{"compound": "LiC6", "space_group": "P6/mmm", "system": "-1.5% biaxial strain in the (0001) plane", "method": "DFT-PBEsol", "lattice parameter a [Å]": 4.245, "lattice parameter c [Å]": 3.662, "theoretical density [g/cm^3]": 2.296, "average distance from each atom to its closest neighbor [Å]": 1.541, "minimum first-shell distance around Li [Å]": 2.315, "longest Li bond length in the first coordination shell [Å]": 2.315, "experimental value": "unstrained LiC6 (P6/mmm): a = 4.32, c = 3.7 Å (in situ neutron powder diffraction)"}
{"compound": "Fe5CoNi2B8", "space_group": "No. 6", "system": "under uniaxial strain of -2% in the [100] direction", "method": "DFT-PBEsol", "lattice parameter a [Å]": 5.132, "b-axis lattice constant [Å]": 3.027, "lattice parameter c [Å]": 7.874, "theoretical density [g/cm^3]": 7.357, "average distance from each atom to its closest neighbor [Å]": 1.952, "minimum first-shell distance around Co [Å]": 2.080}
{"compound": "Na4Co2O5", "space_group": "No. 14", "method": "PBE+U", "lattice parameter a [Å]": 5.922, "b-axis lattice constant [Å]": 5.766, "lattice parameter c [Å]": 9.011, "conventional-cell β [°]": 106.8}
{"compound": "NiCu2Zn", "space_group": "No. 123", "system": "-0.8% isotropic strain within the (001) plane", "method": "DFT-PBEsol", "lattice parameter a [Å]": 3.513, "lattice parameter c [Å]": 3.682, "theoretical density [g/cm^3]": 9.181, "average distance from each atom to its closest neighbor [Å]": 2.484, "minimum first-shell distance around Ni [Å]": 2.484, "longest Ni bond length in the first coordination shell [Å]": 2.544, "experimental value": "unstrained NiCu2Zn (P4/mmm): a = 3.635, c = 3.635 Å"}
{"compound": "Tl2MnCoBr6", "space_group": "No. 164", "system": "+2.25% isotropic strain within the (0001) plane", "method": "DFT-PBE", "lattice parameter a [Å]": 7.636, "lattice parameter c [Å]": 6.338, "theoretical density [g/cm^3]": 5.198, "average distance from each atom to its closest neighbor [Å]": 2.775, "minimum first-shell distance around Tl [Å]": 3.421, "longest Tl bond length in the first coordination shell [Å]": 3.854}
{"compound": "ordered Sn0.7Si0.3", "space_group": "No. 44", "system": "-1% isotropic strain within the (001) plane", "method": "DFT-PBEsol", "lattice parameter a [Å]": 3.773, "b-axis lattice constant [Å]": 5.634, "lattice parameter c [Å]": 22.35, "theoretical density [g/cm^3]": 6.397, "average distance from each atom to its closest neighbor [Å]": 2.749, "minimum first-shell distance around Sn [Å]": 2.722}
{"compound": "ordered Sn0.5Ge0.5Se0.25Te0.75", "space_group": "No. 8", "method": "DFT-r2SCAN", "lattice parameter a [Å]": 14.39, "b-axis lattice constant [Å]": 4.276, "lattice parameter c [Å]": 7.841, "theoretical density [g/cm^3]": 5.956, "average distance from each atom to its closest neighbor [Å]": 2.828, "conventional-cell β [°]": 102.5}
{"compound": "GeSi2O6", "space_group": "No. 21", "system": "under uniaxial strain of +1.5% in the [001] direction", "method": "DFT (LDA)", "lattice parameter a [Å]": 5.082, "b-axis lattice constant [Å]": 8.914, "lattice parameter c [Å]": 5.731, "theoretical density [g/cm^3]": 2.875, "average distance from each atom to its closest neighbor [Å]": 1.623, "minimum first-shell distance around O [Å]": 1.607}
{"compound": "HfZrTiN3", "space_group": "No. 156", "system": "+0.5% isotropic strain within the (0001) plane", "method": "DFT-PBEsol", "lattice parameter a [Å]": 3.152, "lattice parameter c [Å]": 7.607, "theoretical density [g/cm^3]": 9.124, "average distance from each atom to its closest neighbor [Å]": 2.195, "minimum first-shell distance around Hf [Å]": 2.216, "longest Hf bond length in the first coordination shell [Å]": 2.225}
{"compound": "KAlRu2O6", "space_group": "No. 44", "system": "+0.5% isotropic strain within the (001) plane", "method": "DFT-r2SCAN", "lattice parameter a [Å]": 5.830, "b-axis lattice constant [Å]": 7.243, "lattice parameter c [Å]": 5.143, "theoretical density [g/cm^3]": 5.570, "average distance from each atom to its closest neighbor [Å]": 1.914, "minimum first-shell distance around K [Å]": 2.300}
{"compound": "CuGaSiO4", "space_group": "No. 9", "system": "-1% isotropic strain within the (001) plane", "method": "DFT-r2SCAN", "lattice parameter a [Å]": 5.959, "b-axis lattice constant [Å]": 10.30, "lattice parameter c [Å]": 5.695, "theoretical density [g/cm^3]": 4.813, "average distance from each atom to its closest neighbor [Å]": 1.694, "minimum first-shell distance around Si [Å]": 1.592}
{"compound": "CrMoN2", "space_group": "No. 164", "method": "DFT-PBE", "remark": "doubtful", "lattice parameter a [Å]": 2.797, "lattice parameter c [Å]": 5.399, "theoretical density [g/cm^3]": 7.990, "average distance from each atom to its closest neighbor [Å]": 2.075, "minimum first-shell distance around N [Å]": 2.043, "longest N bond length in the first coordination shell [Å]": 2.168}
{"compound": "ordered Sn0.8Ge0.2S0.6Te0.4", "space_group": "No. 160", "method": "DFT-PBE", "lattice parameter a [Å]": 4.226, "lattice parameter c [Å]": 52.68, "theoretical density [g/cm^3]": 5.495, "average distance from each atom to its closest neighbor [Å]": 2.897}
{"compound": "Sb2PCl", "space_group": "No. 156", "system": "under an applied pressure of 3 GPa", "method": "DFT-PBEsol", "lattice parameter a [Å]": 3.720, "lattice parameter c [Å]": 23.27, "theoretical density [g/cm^3]": 5.536, "average distance from each atom to its closest neighbor [Å]": 2.762, "minimum first-shell distance around P [Å]": 2.556, "longest P bond length in the first coordination shell [Å]": 2.614}
{"compound": "PbPtAs2", "space_group": "No. 160", "system": "under an applied pressure of 4 GPa", "method": "DFT-PBEsol", "lattice parameter a [Å]": 3.985, "lattice parameter c [Å]": 21.61, "theoretical density [g/cm^3]": 9.255, "average distance from each atom to its closest neighbor [Å]": 2.459, "average distance from the Pt site to its 4 nearest neighbors [Å]": 2.388}
{"compound": "Ga3P2Sb", "space_group": "No. 156", "method": "DFT-PBE", "lattice parameter a [Å]": 4.061, "lattice parameter c [Å]": 9.978, "theoretical density [g/cm^3]": 4.579, "average distance from each atom to its closest neighbor [Å]": 2.427}
{"compound": "ordered CdTe0.5Se0.5", "space_group": "No. 115", "system": "-3.6% isotropic strain within the (110) plane", "method": "DFT-r2SCAN", "lattice parameter a [Å]": 4.527, "lattice parameter c [Å]": 6.097, "theoretical density [g/cm^3]": 5.755, "average distance from each atom to its closest neighbor [Å]": 2.698, "minimum first-shell distance around Se [Å]": 2.666, "longest Se bond length in the first coordination shell [Å]": 2.666}
{"compound": "SnSiO4", "space_group": "Cmmm", "method": "DFT-PBEsol", "lattice parameter a [Å]": 6.275, "b-axis lattice constant [Å]": 6.437, "lattice parameter c [Å]": 2.956, "theoretical density [g/cm^3]": 5.862, "average distance from each atom to its closest neighbor [Å]": 1.839}
{"compound": "antimony telluride", "system": "2D form", "method": "DFT-PBEsol", "lattice parameter a [Å]": 4.224, "average distance from each atom to its closest neighbor [Å]": 3.005, "thickness d from the bottommost to the topmost atom [Å]": 7.334, "minimum first-shell distance around Sb [Å]": 2.973, "longest Sb bond length in the first coordination shell [Å]": 3.133}
{"compound": "Co4GeTi", "space_group": "No. 187", "system": "under an applied pressure of 5 GPa", "method": "DFT-PBE", "lattice parameter a [Å]": 4.015, "lattice parameter c [Å]": 4.938, "theoretical density [g/cm^3]": 8.582, "average distance from each atom to its closest neighbor [Å]": 2.368, "minimum first-shell distance around Ge [Å]": 2.318, "longest Ge bond length in the first coordination shell [Å]": 2.626}
{"compound": "Pt2Mo-type MoNi2", "system": "+1% isotropic strain within the (001) plane", "method": "DFT-PBEsol", "lattice parameter a [Å]": 2.616, "b-axis lattice constant [Å]": 3.650, "lattice parameter c [Å]": 7.562, "theoretical density [g/cm^3]": 9.812, "average distance from each atom to its closest neighbor [Å]": 2.504, "minimum first-shell distance around Ni [Å]": 2.504}
{"compound": "TiSi2O6", "space_group": "No. 21", "system": "-0.75% isotropic strain within the (100) plane", "method": "DFT-PBEsol", "lattice parameter a [Å]": 5.215, "b-axis lattice constant [Å]": 9.385, "lattice parameter c [Å]": 5.798, "theoretical density [g/cm^3]": 2.341, "average distance from each atom to its closest neighbor [Å]": 1.648, "minimum first-shell distance around O [Å]": 1.626}
{"compound": "FeCoNi2B2", "space_group": "Fmm2", "system": "+1.2% uniaxial strain along [010]", "method": "DFT-PBEsol", "lattice parameter a [Å]": 4.140, "b-axis lattice constant [Å]": 7.122, "lattice parameter c [Å]": 6.955, "theoretical density [g/cm^3]": 8.220, "average distance from each atom to its closest neighbor [Å]": 2.106, "minimum first-shell distance around Co [Å]": 2.135}
{"compound": "ordered NiSi0.25Ge0.75", "space_group": "No. 6", "method": "DFT-PBE", "lattice parameter a [Å]": 5.350, "b-axis lattice constant [Å]": 3.444, "lattice parameter c [Å]": 5.798, "theoretical density [g/cm^3]": 7.472, "average distance from each atom to its closest neighbor [Å]": 2.337, "conventional-cell β [°]": 90.00}
{"compound": "CoNi3Si8", "space_group": "C2/m", "system": "+0.5% uniaxial strain along [010]", "method": "DFT-PBEsol", "lattice parameter a [Å]": 12.56, "b-axis lattice constant [Å]": 3.812, "lattice parameter c [Å]": 6.534, "theoretical density [g/cm^3]": 4.962, "average distance from each atom to its closest neighbor [Å]": 2.302, "minimum first-shell distance around Ni [Å]": 2.302}
{"compound": "TaNbW2Se8", "space_group": "Pmm2", "method": "rev-vdW-DF2", "lattice parameter a [Å]": 3.373, "b-axis lattice constant [Å]": 12.95, "lattice parameter c [Å]": 5.849, "theoretical density [g/cm^3]": 8.274, "average distance from each atom to its closest neighbor [Å]": 2.572, "minimum first-shell distance around Ta [Å]": 2.578}
{"compound": "TaPt3S2Se6", "space_group": "No. 6", "system": "+2% isotropic strain within the (010) plane", "method": "PBE+D3(BJ)", "lattice parameter a [Å]": 8.394, "b-axis lattice constant [Å]": 3.582, "lattice parameter c [Å]": 8.426, "theoretical density [g/cm^3]": 8.630, "average distance from each atom to its closest neighbor [Å]": 2.461, "minimum first-shell distance around Se [Å]": 2.479}
{"compound": "LaYAl2O6", "space_group": "No. 155", "system": "under uniaxial strain of +2.4% in the [11-20] direction", "method": "DFT-r2SCAN", "lattice parameter a [Å]": 5.323, "lattice parameter c [Å]": 12.88, "theoretical density [g/cm^3]": 5.864, "average distance from each atom to its closest neighbor [Å]": 1.989, "mean transverse strain ε_trans [%]": -0.471}
{"compound": "Sr2TiRuO6", "space_group": "I4/m", "system": "-1.2% biaxial strain in the (001) plane", "method": "DFT-PBE", "lattice parameter a [Å]": 5.494, "lattice parameter c [Å]": 7.979, "theoretical density [g/cm^3]": 5.794, "average distance from each atom to its closest neighbor [Å]": 2.091, "minimum first-shell distance around O [Å]": 1.942, "longest O bond length in the first coordination shell [Å]": 2.001}
{"compound": "NbSiC2", "space_group": "No. 186", "system": "under an applied pressure of 5 GPa", "method": "DFT-PBEsol", "lattice parameter a [Å]": 3.178, "lattice parameter c [Å]": 10.87, "theoretical density [g/cm^3]": 5.064, "average distance from each atom to its closest neighbor [Å]": 1.937}
{"compound": "BaYAgCuO5", "space_group": "No. 99", "system": "-0.5% isotropic strain within the (001) plane", "method": "DFT-PBE", "lattice parameter a [Å]": 3.955, "lattice parameter c [Å]": 8.012, "theoretical density [g/cm^3]": 6.329, "average distance from each atom to its closest neighbor [Å]": 2.156, "minimum first-shell distance around Y [Å]": 2.414, "longest Y bond length in the first coordination shell [Å]": 2.423}
{"compound": "Mo3VS7Se", "space_group": "No. 8", "system": "under an applied pressure of 2 GPa", "method": "PBE+D3(BJ)", "lattice parameter a [Å]": 24.07, "b-axis lattice constant [Å]": 3.145, "lattice parameter c [Å]": 5.448, "theoretical density [g/cm^3]": 5.309, "average distance from each atom to its closest neighbor [Å]": 2.375, "minimum first-shell distance around Se [Å]": 2.457}